Computed values

Compound & Space group & Case & Theory & Remark & top zone-centre optical mode [cm⁻¹] & measured \\
\hline
IrRhNiAl3 & P4mm & - & DFT-PBEsol & without LO-TO splitting & 418 & - \\
MgHgS2 & P-4m2, no. 115 & +1% biaxial strain in the (001) plane & DFT-PBEsol & without LO-TO splitting & 346 & - \\
InP & - & -1.5% uniaxial strain along [111] & DFT-PBEsol & without LO-TO splitting & 301 & unstrained InP (zinc blende, F-43m): highest zone-centre phonon = 305 cm⁻¹ (single crystal, 300 K, Raman scattering) \\
C40 TaSi2 & P6222 & - & PET-OMAD-S (machine-learned potential) & without LO-TO splitting & 396 & - \\
NiSi2 & Fm-3m & - & DFT-PBEsol & without LO-TO splitting & 331 & - \\
RhO2 & P42/mnm & - & DFT-PBE & without LO-TO splitting & 711 & - \\
B2 MgAu & Pm-3m, no. 221 & - & DFT-PBEsol & without LO-TO splitting & 205 & - \\
MoVC & P3m1 & - & DFT-PBEsol & without LO-TO splitting & 685 & - \\
RuIrAgCu & P3m1 & - & DFT-r2SCAN & without LO-TO splitting & 255 & - \\
B2PSb & R3m, no. 160 & +3% biaxial strain in the (0001) plane, other dimensions held & DFT-PBEsol & without LO-TO splitting & 733 & - \\
tetragonal PtS & - & at 10 GPa & PET-OMAD-S (machine-learned potential) & without LO-TO splitting & 505 & - \\
antifluorite Li2Te & - & - & DFT-PBEsol & without LO-TO splitting & 305 & - \\
Hf2CuAl & P4/mmm, no. 123 & - & DFT-PBE & without LO-TO splitting & 288 & - \\
NbRh2Al & P4/mmm & - & DFT (LDA) & without LO-TO splitting & 343 & - \\
rock-salt CaSe & Fm-3m & - & DFT-r2SCAN & without LO-TO splitting & 187 & highest zone-centre phonon = 168 cm⁻¹ (single crystal, infrared reflection) \\
fluorite-type LaH2 & Fm-3m & +1% biaxial strain in the (001) plane, other dimensions held & DFT-PBE & without LO-TO splitting & 916 & - \\